Simulation summary

At the rSCAN level, trigonal Al₆PAs₄Sb (space group P3m1) (lattice fixed to that of Ga₆PAs₄Sb) shows a calculated energy gap of 0.89 eV.

According to DD-r2SCANH+SOC, CsLi2F3 (space group I4/mmm) has a calculated energy gap of 12.20 eV.

At the MVS level, tetragonal YGaN₂ (space group P4̄m2) (under uniaxial strain of -0.5% in the [100] direction) shows a calculated energy gap of 1.08 eV.

At the PBEsol+DMFT level, tetragonal La₂Pd₂PBiO₂ (space group P4mm) (P = 5 GPa) shows a calculated energy gap of 0.00 eV.

At the GW (G0W0@PBEsol) level, rhombohedral In₂Al₅Sb₄As₃ (space group R3m) (P = 2 GPa) shows a calculated energy gap of 1.20 eV.

According to DD-RSH-CAM, tetragonal Rb₄OCl₂ (space group I4/mmm) has a calculated energy gap of 3.74 eV.

At the HSE12s+SOC level, tetragonal Zr₃Cu₂ (space group I4/mmm) shows a calculated energy gap of 0.00 eV.

According to SCAN0, rhombohedral CsN₃ (space group R3̄m) has a calculated energy gap of 5.86 eV.

According to HISS, trigonal Ga₅AlN₄P₂ (space group P3m1) has a calculated energy gap of 0.00 eV.

At the LC-ωPBE level, rhombohedral SrCaSSe (space group R3m) shows a calculated energy gap of 7.90 eV.

According to HISS, Be3CdZn3Se7 (space group R3m) has a calculated energy gap of 2.70 eV.

At the HSE06 level, Mg2Sn2P3As (space group C2) shows a calculated energy gap of 1.89 eV.

According to r2SCAN+D3(BJ), tetragonal SrCu₂Te₂ (space group I4/mmm) (under uniaxial strain of +1.2% in the [100] direction) has a calculated energy gap of 0.73 eV.

At the vdW-DF-C09 level, LaGaGe (space group P6/mmm) shows a calculated energy gap of 0.00 eV.

At the HSE06 level, cubic IrRhZnAl (space group F4̄3m) (biaxially strained by -2.4% in the (110) plane) shows a calculated energy gap of 0.00 eV.

According to r2SCAN0, orthorhombic MgHg₂O₃ (space group Pmm2) has a calculated energy gap of 1.71 eV.

According to HSE06, MgTe (space group F-43m) (+2.4% uniaxial strain along [110], other dimensions held) has a calculated energy gap of 3.08 eV. As measured, unstrained MgTe (F-43m) has a band gap of 3.6 eV.

According to HSE06, rhombohedral Cd₄PbTe₅ (space group R3m) has a calculated energy gap of 1.56 eV.

At the M11 level, SnSi7 (space group Pmm2) shows a calculated energy gap of 4.76 eV.

According to HSE06, orthorhombic CdZn₂OTe₂ (space group Imm2) has a calculated energy gap of 0.55 eV.

According to HSE06, orthorhombic ordered BaSe₀.₂₅Te₀.₇₅ (space group Pmmm) (P = 4.5 GPa) has a calculated energy gap of 2.12 eV.

According to HSE06, trigonal Ta₂Si₃C₅ (space group P3m1) (under uniaxial strain of -2.25% in the [0001] direction) has a calculated energy gap of 0.00 eV.

According to HSE06, hexagonal Sc₆CuP₂ (space group P6̄2m) has a calculated energy gap of 0.00 eV.

At the HSE06 level, monoclinic Sr₂PbO₄ (space group P2₁/m) shows a calculated energy gap of 3.18 eV. In experiments on Sr2PbO4 (Pbam), the optical gap is 1.75 eV (roughly, at room temperature, by diffuse reflectance, on a powder).